DFT results

DFT-PBEsol predicts that pyrite-type silica has a shear modulus (Hill average) of 226.3 GPa, a Young's modulus (Hill average) of 553.1 GPa, an elastic constant C11 of 657.8 GPa, an elastic constant C12 of 168.3 GPa and an elastic constant C44 of 214.8 GPa. When SiO2 (P3221) is measured, the Young's modulus is 95.6 GPa (single crystal, Hill average of measured single-crystal constants). When SiO2 (amorphous, fused quartz) is measured, the shear modulus is 31 GPa (293 K).
SevenNet-l3i5 (machine-learned potential) gives RuSi3O8 in Immm a shear modulus (Hill average) of 144.3 GPa, a Young's modulus (Hill average) of 372.9 GPa, a Poisson's ratio (Hill average) of 0.292, a longitudinal speed of sound in a polycrystal of 10.01 km/s, a transverse speed of sound in a polycrystal of 5.427 km/s and an elastic Debye temperature of 871.7 K.
rVV10 gives O in Cmme a shear modulus (Hill average) of 5.75 GPa, a Young's modulus (Hill average) of 15.41 GPa, an energy relative to the C2/m structure of -86.72 meV/atom and a Poisson's ratio (Hill average) of 0.339.
Stillinger-Weber (force field) predicts that CdHgSSe in R3m has a shear modulus (Hill average) of 27.94 GPa, a Young's modulus (Hill average) of 72.38 GPa, an elastic constant C11 of 99.14 GPa, an elastic constant C12 of 39.69 GPa, an elastic constant C13 of 37.31 GPa and an elastic constant C33 of 103.3 GPa.
PET-MAD-S 1.6 (machine-learned potential) gives Pb5MgSe3S3 in P4/mmm a shear modulus (Hill average) of 21.10 GPa, a Young's modulus (Hill average) of 55.36 GPa, an elastic constant C11 of 86.44 GPa, an elastic constant C12 of 52.16 GPa, an elastic constant C13 of 16.12 GPa and an elastic constant C33 of 101.4 GPa.
MACE-MPA-0 (machine-learned potential) gives BiSc3O in Pm-3m (with the lattice vectors of Sc3InO) a shear modulus (Hill average) of 37.66 GPa, a Young's modulus (Hill average) of 101.6 GPa, an elastic constant C11 of 150.4 GPa, an elastic constant C12 of 92.91 GPa, an elastic constant C44 of 45.12 GPa and a Poisson's ratio (Hill average) of 0.349.
PET-OMAD-S (machine-learned potential) gives Ga3B3P2Sb4 in Cm a shear modulus (Hill average) of 52.33 GPa, a Young's modulus (Hill average) of 129.3 GPa, a Poisson's ratio (Hill average) of 0.235, a Vickers hardness (empirical estimate) of 7.902 GPa, a longitudinal speed of sound in a polycrystal of 5.220 km/s and a transverse speed of sound in a polycrystal of 3.071 km/s.
SevenNet-l3i5 (machine-learned potential) predicts that B1 cadmium oxide has a shear modulus (Hill average) of 42.16 GPa, a Young's modulus (Hill average) of 113.9 GPa, an elastic constant C11 of 179.9 GPa, an elastic constant C12 of 101.1 GPa, an elastic constant C44 of 44.10 GPa and a Poisson's ratio (Hill average) of 0.351.